According to CHGNet 0.3.0 (machine-learned potential), C1 Hf3 O2 (space group Immm) has a volume of 12.5 Å³ per atom. At the r2SCAN meta-GGA level, MgGa2TiO6 (space group R3) shows a formation energy of -2.62 eV per atom. At the r2SCAN+D3(BJ) level, YGa2AlN4 (space group Pmm2) shows a formation energy of -1.07 eV per atom. At the DFT-LDA level, scheelite SrWO4 (space group I41/a) shows a formation energy of -3.00 eV per atom. As measured, it has a formation enthalpy of -393 kcal/mol (298 K). According to HSE06 hybrid DFT, Fe3 N2 (space group I4/mmm) (+1.5% [100] uniaxial strain, lateral dimensions fixed) (remark: not the ground state) has a magnetic moment of 0.00 μB per atom. At the r2SCAN-L level, In1 Mg5 Pd1 (space group P4/mmm) shows a density of states within about 0.2 eV of the Fermi level of 0.334 states/eV per atom. At the CHGNet 0.3.0 (machine-learned potential) level, K1 Se2 Sm1 (space group R-3m) (at p = 0.5 GPa) (remark: without LO-TO splitting) shows a highest zone-center phonon of 134 cm⁻¹. According to r2SCAN meta-GGA, Pd3 V1 (space group P4/mmm) has a volume of 14.4 Å³ per atom. In the lab, Pd3 V1 (I4/mmm) shows a volume of 14.34 Å³/atom (diffraction). According to DFT (PBEsol), Rh1 Ru1 V1 Zn1 (space group F-43m) has a lowest optical phonon at the zone centre (negative if imaginary) of 183.4 cm⁻¹. At the GFN1-xTB (tight binding) level, open-framework Si (Si24) (-0.8% [010] uniaxial strain) (remark: without LO-TO splitting) shows a highest zone-center phonon of 485 cm⁻¹. Experimentally, unstrained Si (Fd-3m) has a highest zone-centre phonon of 520 cm⁻¹ (Raman scattering). According to r2SCAN meta-GGA, Ag1 Hf1 Zr4 (space group P4/mmm) has a phonon-limited resistivity at 300 K of 68.1 μΩ cm. According to PET-MAD-S 1.6 (machine-learned potential), La5 Rh2 Sc1 Zn4 (space group I4mm) has a formation energy of -0.46 eV per atom.